Simulation summary

According to r2SCAN, C4HfNbSi2 in Pm ((1+1) SL) has an average distance d_avg from Hf to the 4 nearest atoms of 2.182 Å and an average distance d_avg from Nb to the 4 nearest atoms of 2.126 Å. At the PET-MAD-S 1.6 (machine-learned potential) level, HfSiTa in Ima2 shows a shear modulus (VRH average) of 102.8 GPa, an E_Hill of 254.0 GPa, a Hill-averaged Poisson ratio of 0.235, a longitudinal wave speed cL in a polycrystal of 4.868 km s⁻¹, a speed of sound (shear waves, polycrystal) of 2.864 km s⁻¹ and an elastic Debye temperature θD of 366.7 K. At the r2SCAN level, Hf3Nb3Si2 in R32 ((1+1) SL) shows a density ρ of 10.13 g/cc, an average distance from each atom to its closest neighbor of 2.678 Å, a lattice parameter a of 7.383 Å, a c lattice constant of 9.063 Å, an average distance d_avg from Nb to the 14 nearest atoms of 3.029 Å and an average distance d_avg from Hf to the 14 nearest atoms of 3.043 Å. According to r2SCAN, AlInSn3Sr2 in Cm ((1+1) SL) has a density ρ of 5.435 g/cc, an average distance from each atom to its closest neighbor of 3.073 Å, a lattice parameter a of 12.12 Å, a b lattice parameter of 4.538 Å, a c lattice constant of 7.832 Å and a lattice parameter β (conventional cell) of 107.4 deg. At the PBEsol level, ordered Fe2TiSi0.5Ge0.5 in P4/mmm ((3+3) SL) shows a formation enthalpy of -0.69 eV/atom. At the r2SCAN level, Ag2BaPd in Cmcm shows a formation enthalpy of -0.32 eV/atom. At the HISS level, CsO2Tm in R-3m shows a calculated band gap of 0.00 eV. At the HSE06 level, BaSr2TeSeS in P1 (2 + 2 superlattice) shows a formation enthalpy of -2.15 eV/atom. According to PET-OMat-S (machine-learned potential), TaCoNiAl in F-43m (1 + 1 superlattice) has a bulk modulus B of 196 GPa. At the r2SCAN level, ordered Zr0.5Ti0.5TaCo in Cmmm ((1+1) SL) shows an average distance d_avg from Ti to the 15 nearest atoms of 2.960 Å. Measurements on Zr2Si (CuAl2 type, I4/mcm) find a formation enthalpy of -50 kcal/mol (298 K). According to LDA, Zr2Si in P4/nmm has a formation enthalpy of -0.74 eV/atom. At the r2SCAN level, Si2V in I4/mmm shows a DOS near EF (about ±0.4 eV) of 0.396 states/eV per atom. At the LDA level, BrClH2O2Sr2 in P3m1 shows a formation enthalpy of -2.47 eV/atom. According to PET-OMat-S (machine-learned potential), L11 CuPt has a formation enthalpy of -0.17 eV/atom. At the HSE06 level, ordered PtGeTe0.5Se0.5 in P2_1 ((2+2) SL) shows a density ρ of 10.58 g/cc, an average distance from each atom to its closest neighbor of 2.512 Å, a lattice parameter a of 6.150 Å, a b lattice parameter of 6.154 Å, a c lattice constant of 6.153 Å and a lattice parameter β (conventional cell) of 90.89 deg. According to PBEsol, Ni6MnBi in R-3m (2 + 2 superlattice) has a mean atomic volume of 12.1 Å³/atom. At the PET-OMAD-S (machine-learned potential) level, ordered Cu2GeSe1.5S1.5 in Pmm2 ((1+1) SL) shows a formation enthalpy of -0.30 eV/atom. According to LDA, Co4Mn2GaSi in P4/mmm (1 + 1 superlattice) has a DOS near EF (about ±0.4 eV) of 0.536 states/eV per atom, a spin polarization around the Fermi energy of 58.65 % and a maximum local spin moment of 2.783 μ_B. According to PBEsol, ordered Sn3Te0.5Se0.5 in Pmm2 ((2+2) SL) has a density ρ of 6.849 g/cc, an average distance from each atom to its closest neighbor of 2.995 Å, a c lattice constant of 17.07 Å, an average distance d_avg from Se to the 6 nearest atoms of 2.973 Å and an average distance d_avg from Te to the 6 nearest atoms of 3.092 Å. In the lab, InPd3 (I4/mmm) shows a formation enthalpy of -212.6 kJ/mol (powder, 320 K, liquid-tin solution calorimetry). According to LDA, InPd3 in Pm-3m (remark: doubtful: it includes the strain energy of another functional's geometry) has a formation enthalpy of -0.43 eV/atom. According to r2SCAN, SrCaVO3 in P2/c (2 + 2 superlattice) (remark: not the ground state) has a maximum local spin moment of 2.368 μ_B. At the HSE06 level, AuCuGa2La in I-4m2 shows a calculated band gap of 0.00 eV. At the PET-OMat-S (machine-learned potential) level, C2NbW in Pmm2 ((3+3) SL) shows a mean atomic volume of 11.1 Å³/atom. At the HSE06 level, Ti3Zn in Pm-3m shows a calculated band gap of 0.00 eV.